With HSE06@PBE, we obtain for 8H-SiC in P63mc (-1% biaxial strain in the (0001) plane) a calculated minimum direct band gap of 3.883 eV. When unstrained SiC (3C, F-43m) is measured, the smallest direct gap is 6.0 eV (298 K).
Calculations on ZnSiN<sub>2</sub> (zinc silicon nitride) in P3m1 (uniaxial [0001] strain of +1%) with PBE yield a cell parameter a of 3.071 Å, a unit-cell parameter c of 5.318 Å, a crystal density of 4.646 g/cm^3, a mean nearest-neighbour (NN) spacing of 1.798 Å, a shortest Si nearest-neighbour distance of 1.667 Å and a longest Si bond length in the first coordination shell of 1.667 Å.
Calculations on CaPd<sub>5</sub> in P6/mmm (+0.8% isotropic strain within the (0001) plane) with PBEsol yield a lowest ω<sub>opt</sub>(Γ) (< 0 if imaginary) of 52.98 cm-1.
With SCAN, we obtain for HfTiB<sub>2</sub> in P2<sub>1</sub>/m (+0.5% isotropic strain within the (001) plane) a DOS within ~0.2 eV of E<sub>F</sub> of 0.474 states/eV per atom.
With r2SCAN+D3(BJ), we obtain for Ga<sub>2</sub>AlPAs<sub>2</sub> in I-4m2 (-3.6% (100) biaxial strain, out-of-plane dimension fixed) a harmonic mean of the directional hole effective masses of 0.239 m0, a strain energy E<sub>s</sub> of 39.04 meV per atom and an average in-plane stress (σ<sub>xx</sub> + σ<sub>yy</sub>)/2 (tensile > 0) of -8.505 GPa.
Calculations on Ba<sub>2</sub>ZrTiO<sub>6</sub> in Fm-3m with PBE (remark: doubtful) yield a harmonic mean of the directional hole effective masses of 1.171 m0.
With PBEsol, we obtain for luzonite-type InGa<sub>3</sub>As<sub>4</sub> a mean atomic volume of 24.0 Å3/atom.
Calculations on InAlNSb in Cm with PBE yield a DOS within ~0.2 eV of E<sub>F</sub> of 0.301 states/eV per atom and a mean Fermi velocity ⟨v<sub>F</sub>⟩ of 5.068 10⁵ m/s.
With PBE, we obtain for BaSrRu<sub>2</sub>O<sub>6</sub> in P4/mmm (uniaxial [110] strain of -1%) a DOS within ~0.2 eV of E<sub>F</sub> of 0.462 states/eV per atom, a spin polarization ratio near the Fermi energy of -2.42 %, a max. atomic spin moment m<sub>s</sub> of 1.002 μB, a strain energy E<sub>s</sub> of 0.918 meV per atom and an applied uniaxial stress (σ > 0 for tension) of -2.190 GPa.
Calculations on CuIn<sub>5</sub>S<sub>4</sub>Se<sub>4</sub> in Cmm2 (uniaxial [010] strain of -4.5%) with PET-OMat-S+D3(BJ) (machine-learned potential) yield a mean atomic volume of 25.2 Å3/atom.
Calculations on BeB<sub>12</sub>C<sub>2</sub> in R-3m with PBEsol yield a DOS within ~0.4 eV of E<sub>F</sub> of 0.197 states/eV per atom.
With LAK, we obtain for IrMn in P4/mmm a DOS within ~0.2 eV of E<sub>F</sub> of 0.706 states/eV per atom, a mean Fermi velocity ⟨v<sub>F</sub>⟩ of 5.389 10⁵ m/s and a spin polarization ratio near the Fermi energy of 19.46 %.
With PBE, we obtain for B2 ZrPd in Pm-3m a heat of formation of -0.61 eV/atom. Experiment gives ZrPd (Cm) a formation enthalpy of -122.6 kJ/mol, or -0.6353 eV/atom (high-temperature mixing calorimetry at 1400 K).
Calculations on Ca2CuO2Cl2 in I4/mmm with PBEsol yield a cell parameter a of 3.842 Å, a unit-cell parameter c of 14.86 Å, a crystal density of 3.735 g/cm^3 and a mean nearest-neighbour (NN) spacing of 2.310 Å. When it is measured, a = 3.868, c = 15.032 Å (single crystal, 293 K, single-crystal X-ray diffraction).
Calculations on GeBi<sub>2</sub>Se<sub>4</sub> in R-3m with PET-MAD-S 1.6 (machine-learned potential) (remark: doubtful: it includes the strain energy of another functional's geometry) yield a heat of formation of -0.03 eV/atom.
Calculations on MnFeCo in P3m1 with RPBE yield a calculated band gap of 0.00 eV.
With GW (G₀W₀@PBE), we obtain for ScN (scandium nitride) in P6<sub>3</sub>/mmc a calculated band gap of 1.59 eV. Experimentally, ScN (Fm-3m) has a band gap of 0.9 eV.
With PBE, we obtain for hexagonal WC in P-6m2 (-1.5% biaxial strain in the (0001) plane) a DOS within ~0.2 eV of E<sub>F</sub> of 0.132 states/eV per atom, a strain energy E<sub>s</sub> of 13.48 meV per atom and an average in-plane stress (σ<sub>xx</sub> + σ<sub>yy</sub>)/2 (tensile > 0) of -13.87 GPa.
With LDA, we obtain for Sn2SSe2Te in P3m1 (at 4 GPa) a DOS within ~0.2 eV of E<sub>F</sub> of 0.499 states/eV per atom.
With PET-OMAD-S (machine-learned potential), we obtain for TiW<sub>3</sub>C<sub>2</sub>N<sub>2</sub> in P3m1 (uniaxial [1-100] strain of -0.8%) a strain energy E<sub>s</sub> of 0.978 meV per atom and an applied uniaxial stress (σ > 0 for tension) of -3.999 GPa.
With PBE, we obtain for Si<sub>3</sub>As<sub>4</sub> in P-43m (fixed Ge<sub>3</sub>As<sub>4</sub> cell) a mean nearest-neighbour (NN) spacing of 2.477 Å and a Si-site bond length averaged over the 4 nearest neighbours of 2.477 Å.
Calculations on a sheet of Sn<sub>3</sub>ZnO<sub>4</sub> (under an in-plane biaxial strain of +4.5%) with revPBE+D3(BJ) yield a calculated minimum direct band gap of 2.615 eV.
Calculations on beta-silicon nitride (uniaxial [0001] strain of +0.75%) with PBEsol yield an electron effective mass m* of 0.49 m0. As measured, Si3N4 (amorphous) has an electron mass of 0.5 m_e (film, approximate value).
With PBEsol, we obtain for α-tungsten disilicide (-1.2% isotropic strain within the (001) plane) a cell parameter a of 3.165 Å, a unit-cell parameter c of 7.856 Å, a crystal density of 10.13 g/cm^3, a mean nearest-neighbour (NN) spacing of 2.590 Å, a shortest W nearest-neighbour distance of 2.590 Å and a longest W bond length in the first coordination shell of 2.625 Å. Measurements on unstrained WSi2 (I4/mmm) find a density of 9.8 g/cm³. Measurements on unstrained WSi2 (MoSi2 type, I4/mmm) find a = 3.212, c = 7.835 Å.